DFT results

When MoFeAl6 in #12 (-1.2% biaxial strain in the (100) plane) is calculated with MACE-MPA-0 (machine-learned potential), the energy relative to the unstrained cell is 3.907 meV/atom and the mean in-plane stress, positive in tension is -3.836 GPa.

When rubidium bromide in #225 (on the lattice of KBr) is calculated with r2SCAN, the hole mass (harmonic mean over directions) is 1.220 m_e.

We ran optB88-vdW on Y6ScInN8 in #10 and found that its hole mass (harmonic mean over directions) is 0.441 m_e.

When a 2D form of V2MoReSeS7 is calculated with HSEsol, the largest spin moment on one atom is 0.726 μB.

Measurements on KCl (rock-salt, Fm-3m) at ambient pressure find a band gap of 8.5 eV (approximate). When potassium chloride (at 3 GPa) is calculated with HSE06@PBE, the calculated smallest direct gap is 6.992 eV.

When GeSi3 in #156 (-2.4% biaxial strain in the (0001) plane) is calculated with PET-OMat-S (machine-learned potential), the energy relative to the unstrained cell is 15.85 meV/atom and the mean in-plane stress, positive in tension is -5.176 GPa.

We ran rev-vdW-DF2 on Pb3SnO4 in #6 (-2% biaxial strain in the (001) plane) and found that its calculated band gap is 1.64 eV.

We ran WC on Pb3HfTi2O9 in #164 and found that its calculated band gap is 2.08 eV.

Experiment gives unstrained CuI (F-43m) a band gap of 3.1 eV (approximate value). We ran GFN1-xTB (tight binding) on wurtzite copper(I) iodide (+0.8% uniaxial strain along [0001]) and found that its calculated band gap is 2.68 eV.

Experimentally, HfCo2 (Fd-3m) at ambient pressure has a volume of 13.68 Å³/atom (diffraction). We ran PBE on HfCo2 in #227 (at 12 GPa) and found that its volume is 12.8 Å³ per atom.

We ran PBEsol on PbSi5C6 in #156 (+0.8% biaxial strain in the (10-10) plane) and found that its lattice constant c is 15.88 Å, its density is 5.003 g/cm³, its mean distance to the nearest neighbour is 1.912 Å, its shortest distance from C to its first shell of neighbours is 1.838 Å, its longest distance from C to its first shell of neighbours is 1.944 Å and its strain normal to the (10-10) plane is -0.303 %.

We ran r2SCAN+D3(BJ) on potassium tetrafluoroargentate(II) in #12 and found that its formation energy is -2.26 eV per atom.

We ran PBEsol on InAuSb2 in #156 and found that its density of states within about 0.2 eV of the Fermi level is 0.530 states/eV per atom and its mean Fermi velocity is 6.540 10⁵ m/s.

We ran PET-OMat-S (machine-learned potential) on Li12ReMoN8 in P-4m2 and found that its volume is 9.9 Å³ per atom.

When GdCuSn in P63mc is calculated with PET-OMat-S (machine-learned potential), the formation energy is -0.61 eV per atom.

When CuZr in #8 (-0.5% biaxial strain in the (001) plane) is calculated with PBEsol, the density of states within about 0.2 eV of the Fermi level is 0.986 states/eV per atom.

We ran PBEsol+D3(BJ) on arsenic triiodide in #148 (-0.8% uniaxial strain along [1-100]) and found that its mean electron effective mass is 0.66 electron masses.

We ran SevenNet-0 (machine-learned potential) on InGaS2 in #23 and found that its lowest optical phonon at the zone centre (negative if imaginary) is -74.63 cm⁻¹.

We ran PBEsol on Ta6Mo in #12 (+3% uniaxial strain along [010]) and found that its volume is 17.4 Å³ per atom.

When Hg6STe5 in #8 is calculated with r2SCAN (remark: doubtful: it includes the strain energy of another functional's geometry), the formation energy is -0.21 eV per atom.

We ran LDA on cubic SrNbO3 (-1.5% uniaxial strain along [110], other dimensions held) (remark: doubtful) and found that its density of states within about 0.2 eV of the Fermi level is 0.222 states/eV per atom.

When Pb2MoWO8 in #82 is calculated with GLLB-SC, the hole mass (harmonic mean over directions) is 1.448 m_e.

We ran r2SCAN on In2Ga3B3N8 in #6 and found that its calculated band gap is 0.74 eV.

We ran PBE+D3(BJ) on a 2D form of Bi2InSb3Se9 (remark: doubtful) and found that its electron affinity is 4.62 eV.